We ran r2SCAN+rVV10 on Sn<sub>2</sub>Ge<sub>2</sub>SSe<sub>3</sub> [Pm, #6] (+1% biaxial strain in the (001) plane) and found that its softest optical mode frequency at q = 0 (negative if unstable) is 37.03 cm-1.

We ran PBEsol on the barium cadmium oxide BaCd<sub>2</sub>O<sub>3</sub> [P-3m1, #164] and found that its elastic stiffness constant C<sub>33</sub> is 162.1 GPa, its elastic stiffness constant C<sub>44</sub> is 38.84 GPa, its Poisson's ratio (Hill) is 0.368, its polycrystalline longitudinal elastic wave velocity v<sub>l</sub> is 4.580 km s⁻¹, its polycrystalline shear wave velocity is 2.092 km s⁻¹ and its elastic Debye temperature θ<sub>D</sub> is 283.5 K.

We ran HSE06 on Ge<sub>5</sub>Sn<sub>3</sub> [R3m, #160] and found that its theoretical bandgap is 0.00 eV.

We ran r2SCAN+rVV10 on CsCl-type AlPd and found that its density of states N(E) averaged over approximately E<sub>F</sub> ± 0.2 eV is 0.298 states/eV per atom and its average band velocity magnitude at E<sub>F</sub> is 11.02 10⁵ m/s.

When the tantalum titanium silicide TaTiSi [P-62m, #189] is calculated with PBEsol (remark: without LO-TO splitting), the highest Γ-point phonon frequency is 498 cm-1.

We ran PBEsol on In2AuAg [Fm-3m] and found that its average volume per atom is 20.1 Å³ per atom.

We ran r2SCANh on the lithium selenide LiSe<sub>2</sub> [P2<sub>1</sub>/c, #14] and found that its theoretical lowest direct bandgap is 1.084 eV.

In the lab, unstrained Mg2GeO4 (olivine, Pnma) shows a density of 4.018 g/cm³ (298 K). When magnesium orthogermanate (Mg<sub>2</sub>GeO<sub>4</sub>) [Imma, #74] (+1% uniaxial strain along [001]) is calculated with HSE06, the cell length a is 5.804 Å, the lattice parameter b is 11.73 Å, the lattice parameter c is 8.474 Å, the volumetric mass density is 4.266 g cm⁻³, the ⟨d<sub>NN</sub>⟩ is 1.861 Å and the shortest bond length from Mg to its first coordination sphere is 2.035 Å.

When the lead zirconium oxide Pb<sub>4</sub>Zr<sub>3</sub>O<sub>10</sub> [I4/mmm, #139] is calculated with PBEsol, the softest optical mode frequency at q = 0 (negative if unstable) is -121.0 cm-1, the direction-averaged optical dielectric constant is 7.127, the directionally averaged long-wavelength refractive index is 2.670 and the birefringence (n<sub>e</sub> − n<sub>o</sub>) is 0.010.

We ran CAM-B3LYP on the silver tantalum telluride Ag<sub>3</sub>TaTe<sub>4</sub> [P-43m, #215] and found that its theoretical lowest direct bandgap is 4.799 eV.

When In<sub>6</sub>As<sub>2</sub>Se<sub>3</sub>S [C2, #5] is calculated with PET-MAD-S 1.6 (machine-learned potential), the Hill-averaged shear modulus G<sub>H</sub> is 29.55 GPa, the isotropic Young's modulus in the Voigt–Reuss–Hill (VRH) scheme is 75.56 GPa, the maximum phonon frequency at Γ (simulation cell) is 174.2 cm-1, the Poisson's ratio (Hill) is 0.279, the polycrystalline longitudinal elastic wave velocity v<sub>l</sub> is 3.874 km s⁻¹ and the polycrystalline shear wave velocity is 2.146 km s⁻¹.

When D022 Ni<sub>3</sub>V (+3.38% shear strain between [100] and [001]) is calculated with MEAM (force field), the softest optical mode frequency at q = 0 (negative if unstable) is 128.8 cm-1.

We ran PBEsol on PtRbO<sub>6</sub>I [P312, #149] (+1.6% biaxial strain in the (11-20) plane, other dimensions held) and found that its ε<sub>s</sub> is 7.6.

When the Hf-Nb-Ni compound HfNbNi [P4/nmm, #129] is calculated with SevenNet-0 (machine-learned potential), the average volume per atom is 16.8 Å³ per atom.

When YMgLa2 [Fm-3m] is calculated with PBEsol, the density of states N(E) averaged over approximately E<sub>F</sub> ± 0.2 eV is 1.321 states/eV per atom, the average band velocity magnitude at E<sub>F</sub> is 2.991 10⁵ m/s, the elastic stiffness constant C<sub>11</sub> is 35.35 GPa, the elastic stiffness constant C<sub>12</sub> is 36.35 GPa, the elastic stiffness constant C<sub>44</sub> is 35.57 GPa and the Drude plasma energy ħω_p averaged over directions is 3.524 eV.

When Cs2AlCl5 [P4/mmm] is calculated with PBEsol, the bulk modulus K is 13 GPa.

We ran r2SCAN on argyrodite Li<sub>6</sub>PO<sub>5</sub>Br and found that its theoretical bandgap is 6.27 eV.

When YMnIr2Al [I-4m2] is calculated with r2SCAN (remark: not the ground state), the softest optical mode frequency at q = 0 (negative if unstable) is 95.17 cm-1.

When the magnesium cadmium oxide Mg<sub>5</sub>CdO<sub>6</sub> [P-6m2, #187] (on the lattice of Mg5ZnO6) is calculated with HSE06+BSE, the electron–hole binding energy of the lowest direct excitonic state is 0.732 eV, the optical gap (lowest bright exciton) is 2.662 eV, the 589 nm reflectivity is 9.284 % and the refractive index at 589 nm is 1.876.

When the barium calcium selenide BaCa<sub>3</sub>Se<sub>4</sub> [Cmmm, #65] is calculated with SevenNet-l3i5+D3(BJ) (machine-learned potential), the Hill-averaged shear modulus G<sub>H</sub> is 24.61 GPa, the isotropic Young's modulus in the Voigt–Reuss–Hill (VRH) scheme is 62.85 GPa, the Poisson's ratio (Hill) is 0.277, the polycrystalline longitudinal elastic wave velocity v<sub>l</sub> is 4.341 km s⁻¹, the polycrystalline shear wave velocity is 2.411 km s⁻¹ and the elastic Debye temperature θ<sub>D</sub> is 262.9 K.

We ran PBEsol on the indium aluminum antimonide InAlSb<sub>2</sub> [R3m, #160] (+1.5% biaxial strain in the (0001) plane) and found that its average volume per atom is 32.4 Å³ per atom.

When Mg4Ag3In [P4/mmm] is calculated with r2SCAN+D3(BJ), the theoretical bandgap is 0.00 eV.

We ran r2SCAN-L on beta-Sn [I41/amd] (-3% uniaxial strain along [110]) and found that its density of states N(E) averaged over approximately E<sub>F</sub> ± 0.2 eV is 0.467 states/eV per atom and its average band velocity magnitude at E<sub>F</sub> is 12.38 10⁵ m/s.

When silver zinc phosphate (AgZnPO<sub>4</sub>) [I-4, #82] is calculated with r2SCAN, the ε<sub>s</sub> is 6.7.

We ran LDA on the calcium thallium tin selenide CaTl<sub>2</sub>SnSe<sub>4</sub> [I-42m, #121] and found that its average volume per atom is 26.2 Å³ per atom.

We ran PBEsol on the Li-Sc-Bi compound Li<sub>3</sub>ScBi<sub>2</sub> [P-3m1, #164] and found that its softest optical mode frequency at q = 0 (negative if unstable) is 70.09 cm-1.

We ran HISS on the sodium calcium yttrium fluoride NaCaYF<sub>6</sub> [P3, #143] and found that its softest optical mode frequency at q = 0 (negative if unstable) is 82.83 cm-1.

We ran r2SCAN on the scandium gallium aluminum nitride ScGa<sub>2</sub>AlN<sub>4</sub> [Amm2, #38] (+1.5% uniaxial strain along [100]) and found that its average volume per atom is 12.0 Å³ per atom.

When the Mg-Ag-Pt-Zn compound MgAgPtZn [F-43m, #216] is calculated with PBEsol, the theoretical bandgap is 0.00 eV.

As measured, unstrained CdZn5Se6 (alloy, F-43m) has a band gap of 2.43 eV (295 K, free-exciton photoluminescence). We ran PBE0 on the cadmium zinc selenide CdZn<sub>5</sub>Se<sub>6</sub> [P3m1, #156] (on the lattice of MgZn5Se6) and found that its theoretical lowest direct bandgap is 2.727 eV.

When AlCuSTe [I2<sub>1</sub>2<sub>1</sub>2<sub>1</sub>, #24] is calculated with HSE06, the theoretical bandgap is 1.79 eV.

When NaGaTe2 [P-3m1] (on the lattice of NaInTe2) is calculated with HSE06, the theoretical lowest direct bandgap is 0.857 eV.